Calculated properties

| compound | space group | theory | atomic volume [Å^3/atom] | experiment |
|---|---|---|---|---|
| Ru9Al7 | Pm-3m | r²SCAN | 13 | - |
| CaAg₂GeSe₄ | I-42m | r²SCAN | 27 | - |
| Cu₄WO₅ | I-4 | r²SCAN+U+rVV10 | 13 | - |
| Ba₈Sr₈Ca₇GdMo₈O₄₇N | P1 | r²SCAN | 14 | - |
| CaAgP | P6₃/mmc | PBEsol | 20 | CaAgP (P-62m): volume 19.93 Å³/atom (diffraction) |
| Hf₁₁Ti₃₅BeAl | Pm | r²SCAN | 18 | - |
| W₂MoZn₃Al₆ | P2₁/m | r²SCAN+rVV10 | 14 | - |
| Hg₅In₂S₈ | I-4m2 | r²SCAN+rVV10 | 25 | - |
| ZnBeSi₂N₄ | Pc | r²SCAN | 9 | - |
| NiSn(BO₃)₂ | R-3 | r²SCAN | 9 | - |
| Sr₇LaIr₄Nb₄O₂₄ | P1 | r²SCAN | 13 | - |
| BaYb₄Te₅ | R-3m | r²SCAN+rVV10 | 32 | - |
| MgFeTa₄O₁₂ | Cmmm | r²SCAN | 11 | - |
| Ta₃Au₂C₂ | R-3m | r²SCAN | 14 | - |
| TaNiIn | F-43m | r²SCAN | 18 | - |
| NaCdAs₇O₁₈ | R3m | r²SCAN+rVV10 | 11 | - |
| Ti₄MoCo₃ | P4/mmm | r²SCAN | 14 | - |
| Y3Ag2Al7 | R-3m | r²SCAN | 19 | - |
| wolfram (W) | Pm-3n | r²SCAN | 16 | volume 16.42 Å³/atom (diffraction) |
| Lu6Pd16In7 | Fm-3m | r²SCAN | 19 | - |
| Mn₂AlB | P-6m2 | r²SCAN | 12 | - |
| V₂MoO₈ | P2₁/m | r²SCAN+U | 13 | V2MoO8 (Cmm2): volume 13.18 Å³/atom (diffraction) |
| B3 magnesium selenide | - | r²SCAN | 26 | - |
| NaV₂Mo₂O₈(AsO₄) | P-1 | r²SCAN+rVV10 | 15 | - |